compound; symmetry; theory; result; experimental value
chalcopyrite zinc germanium arsenide; -; revPBE+D3; "unit cell dimension a 5.640 Å; lattice parameter c 11.136 Å"; a = 5.67 Å (chalcopyrite, X-ray diffraction)
iron pyroborate (Fe2B2O5); #2; rev-vdW-DF2; "unit cell dimension a 3.104 Å; b-axis lattice constant 6.483 Å; lattice parameter c 8.877 Å; unit cell angle ∠(b, c) 102.67 °; unit-cell angle β 88.10 °; γ 94.58 °"; a = 3.231, b = 6.157, c = 9.355 Å (single crystal, single-crystal diffraction, on the paper's own axes)
marcasite-type FeSe2; Pnnm; revPBE+D3; "unit cell dimension a 4.719 Å; b-axis lattice constant 5.694 Å; lattice parameter c 3.540 Å"; a = 4.789, b = 5.777, c = 3.579 Å (148 K, diffraction, on the paper's own axes)
galenobismutite (PbBi2S4); -; PBEsol; "unit cell dimension a 11.650 Å; b-axis lattice constant 4.050 Å; lattice parameter c 14.459 Å"; a = 11.742, b = 4.081, c = 14.522 Å (diffraction, on the paper's own axes)